{"formula": "ordered Sc₀.₅Al₀.₅N", "sg": "P4/nmm, tetragonal", "xc": "SevenNet-0 (machine-learned potential)", "volume [Å³/atom]": 10.1}
{"formula": "NaInSe₂", "sg": "R3̄m, rhombohedral", "case": "biaxially strained by -3.6% in the (0001) plane", "xc": "PBEsol", "volume [Å³/atom]": 22.6, "experiment": "unstrained NaInSe2 (R-3m): volume 23.79 Å³/atom (diffraction)"}